DFT results

alpha-titanium in P6_3/mmc by HSE06 → C33 229 GPa, C44 74.0 GPa, C66 70.5 GPa [experiment: C33 181 GPa (α (hcp), single crystal, 298 K), C44 46.7 GPa (single crystal, 300 K), C66 35 GPa (hcp)]
zircon-type LuVO4 in I41/amd by B3LYP (remark: without LO-TO splitting) → maximum zone-center phonon frequency (no LO-TO splitting) 922 cm-1 [experiment: highest zone-centre phonon 901 cm⁻¹ (Raman)]
Cd12Ge17B8O58 in P-4, on the r2SCAN structure by HSE06 → calculated E_g (direct) 4.00 eV
bismuth copper oxyselenide in P4/nmm by r²SCAN → calculated electronic band gap 0.56 eV [experiment: band gap 0.8 eV (tetragonal ZrCuSiAs type, powder, 300 K, UV-Vis diffuse reflectance)]
zinc chromite in Fd-3m by HSE06+D3 (remark: without LO-TO splitting) → maximum zone-center phonon frequency (no LO-TO splitting) 717 cm-1 [experiment: highest zone-centre phonon 688 cm⁻¹ (cubic spinel, single crystal, 300 K, Raman scattering)]
paraelectric antimony sulfide iodide by r²SCAN → polycrystalline shear modulus G 8.06 GPa, isotropic modulus of elasticity E 20.4 GPa, isotropic Poisson ratio ν 0.265, C11 20.0 GPa, C12 5.6 GPa, C33 22.2 GPa
α-Zn3P2 in P42/nmc by AM05 → calculated electronic band gap 0.26 eV [experiment: band gap 1.5 eV]
gadolinium gallium garnet in Ia-3d by revPBE+D3 → local spin moment on Gd 6.83 μB
scheelite-type barium tungstate, on the r2SCAN structure by r²SCAN with independent particles and HSE06's gap, at 589 nm → index of refraction (n) 1.91, birefringence magnitude 0.0220 [experiment: refractive index 1.84 (tetragonal, at 1064 nm)]
In2Te3 in Imm2, on the r2SCAN+rVV10 structure by r²SCAN+rVV10 with independent particles and HSE06's gap → ε_inf 9.04
rock-salt europium(II) selenide by BEEF-vdW → local spin moment on Eu 6.86 μB [experiment: ordered moment 6.96 μB (NaCl type, for Eu, extrapolated to 0 K)]
rock-salt CsH in Fm-3m by revPBE+D3 → compression modulus 9 GPa [experiment: bulk modulus 8 GPa (powder, high-pressure X-ray diffraction)]
gamma-cuprous bromide by r²SCAN+D4 → C33 60.0 GPa, C44 16.5 GPa, C66 16.5 GPa [experiment: C44 14.7 GPa]
fluorite-type SrCl2 in Fm-3m by vdW-DF3-opt2 → C33 74.8 GPa, C44 9.8 GPa, C66 9.8 GPa [experiment: C44 9.72 GPa (195 K, ultrasonic pulse echo)]
LuFe2O4 in R-3m by LAK → average volume per atom 12.4 Å³/atom [experiment: volume 12.34 Å³/atom (diffraction)]
monoclinic gallium sesquisulfide by rev-vdW-DF2 → average volume per atom 21.8 Å³/atom [experiment: volume 21.34 Å³/atom (294 K, diffraction)]